Computed values

Crystal; Symmetry; System; experiment; Method; Remark; Result
MgMn4Nb; F-43m; -; -; MS-B86bl; doubtful; cell volume per atom 12.9 Å³ per atom
KCN; Pmmn; +6.75% shear strain between [001] and [100]; -; r2SCAN; -; "E_strained − E_unstrained 1.564 meV per atom; shearing stress 0.377 GPa"
AsSnTe2Zr2; P-4m2; -; -; HSE06+D3(BJ); -; electronic density of states near the Fermi level (within about 0.2 eV) 0.274 states/eV per atom
MgSc2Ti; P4/mmm; -; -; PBEsol; -; compression modulus 61 GPa
ordered SrSe0.25S0.75; Pm-3m; -; -; r2SCAN; -; "isotropic average of the lattice thermal conductivity tensor at 300 K 9.243 W/mK; κl,avg (300 K, no isotope scattering) 9.363 W/mK"
Al2AsSb; P3m1; -; -; PBEsol on HSE06 bands+SOC; -; "isotropic average of the electron mobility at T = 300 K 3083 cm² V⁻¹ s⁻¹; electron mobility perpendicular to the c axis at 300 K 3282 cm² V⁻¹ s⁻¹; 300 K electron mobility along the crystallographic c-axis 2687 cm² V⁻¹ s⁻¹; p-type carrier mobility at 300 K (orientational average) 660.4 cm² V⁻¹ s⁻¹; in-plane (ab) hole mobility at 300 K 903.9 cm² V⁻¹ s⁻¹; out-of-plane (c-axis) hole mobility at 300 K 173.2 cm² V⁻¹ s⁻¹"
anti-ReO3 Cu3N; -; uniaxial strain ε = -1.5% along [111]; unstrained Cu3N (Pm-3m): volume = 13.87 Å³/atom (diffraction); MACE-MPA-0 (machine-learned potential); -; cell volume per atom 13.8 Å³ per atom
LaO8V2Y; I-4m2; -; -; LC-ωPBE; doubtful: it includes the strain energy of another functional's geometry; alloy formation enthalpy from the I41/amd parent compounds YVO4 and LaVO4 18.29 meV per atom
β-NNb2; -; -; -; PET-OMat-S (machine-learned potential); -; cell volume per atom 13.8 Å³ per atom
ordered In0.8Ga0.2P; I-4; -; -; PET-MAD-S 1.6 (machine-learned potential); -; lowest zone-center optical phonon frequency (negative if imaginary) 79.92 1/cm
In3Te4; R-3m; uniaxial strain ε = +0.75% along [1-100]; -; HISS+SOC; -; electronic density of states near the Fermi level (within about 0.2 eV) 0.172 states/eV per atom
In3O6Sc; P-6m2; -; -; SCAN+rVV10; -; electron band mass 0.25 m0